ScZrSi₂Bi₂ (P4mm) / HSE06 / B0: 85 GPa
ZrTiTa2Mo6 (Amm2) / MACE-MPA-0 (machine-learned potential) / B0: 223 GPa
KCl / LDA / B0: 24 GPa [observed: bulk modulus = 17.4 GPa (rocksalt, 293 K)]
Zr₂Si₃C₅ (Imm2) / r2SCAN / B0: 147 GPa
KAlSiO₄ (I4̄) / PBEsol / B0: 55 GPa [observed: KAlSiO4 (P63): bulk modulus = 58.6 GPa (powder, synchrotron X-ray diffraction to 6.1 GPa at room temperature)]
ZnHg2S3 (Cc) / PBEsol / B0: 66 GPa
NaIBr₆ (R3̄) / r2SCAN / B0: 12 GPa
ZrRh₂Cu (P4/mmm) / HSE06 / B0: 197 GPa
Sc2Nb2O7 (C2/m) / PET-OMat-S (machine-learned potential) / B0: 125 GPa
Y₂Co₂RhSn (C2/m) / PBEsol / B0: 127 GPa
Zn₂GeSiN₄ (I4̄) / PBEsol / B0: 196 GPa
LuIrSi₃ (I4mm) / HSE06 / B0: 147 GPa